Calculated properties

## As2 Se3 (space group C2/m), under uniaxial strain of +2% in the [010] direction
HSE06+D3 results
lattice parameter along the a axis: 13.70 Å
lattice constant b: 3.779 Å
unit-cell parameter c: 9.408 Å
crystal density: 5.298 g/cm3
average nearest-neighbor distance: 2.463 Å
shortest center-to-vertex distance in the Se coordination polyhedron: 2.402 Å
experiment: As2 Se3 (C2/m): a = 13.37, b = 3.73, c = 9.31 Å (powder, diffraction, on the paper's own axes); unstrained As2 Se3 (amorphous): density = 4.62 g/cm³ (290 K)

## Co5B2 (space group C2/c)
DFT-LDA results
DOS near EF (about ±0.4 eV): 1.145 states/eV per atom
spin polarization around the Fermi energy: -45.83 %
maximum spin magnetic moment on a single atom: 1.071 μB

## Ba2BiTaO6 (space group C2/m)
HLE16 results
remark: doubtful
effective mass of electrons: 0.62 m0

## magnesium carbide (MgC2) (space group P4_2/mnm)
rev-vdW-DF2 results
c33: 113.0 GPa
c44: 13.92 GPa
Poisson's ratio (Hill): 0.349

## CaBe2Ge2-type LaPt2Ge2
LAK results
DOS near EF (about ±0.2 eV): 0.484 states/eV per atom

## intermetallic TiRhAuSn (space group F-43m)
PET-MAD-S 1.6 (machine-learned potential) results
mean atomic volume: 16.9 A^3/atom

## Ba1 Pb1 Se1 Te1 (space group R3m)
r2SCAN meta-GGA results
calculated band gap: 2.00 eV

## CsCuCoS2 (space group I-4m2), +4.5% uniaxial strain along [001]
optB86b-vdW results
DOS near EF (about ±0.2 eV): 0.847 states/eV per atom
spin polarization around the Fermi energy: -52.18 %
maximum spin magnetic moment on a single atom: 1.887 μB

## platinum selenide (Pt2Se3) (space group R-3m)
DFT-LDA results
DOS near EF (about ±0.2 eV): 0.511 states/eV per atom

## scandium platinum arsenide (ScPt5As) (space group P4/mmm)
r2SCAN meta-GGA results
formation energy: -0.82 eV atom⁻¹

## ZrPt5Co2 (space group I4/mmm), spins ferromagnetic
r2SCAN meta-GGA results
net spin moment: 0.63 μB/atom

## La2 O7 Si2 (space group P2_1)
AM05 results
remark: doubtful
hole effective mass mh* harmonically averaged over directions: 2.788 m0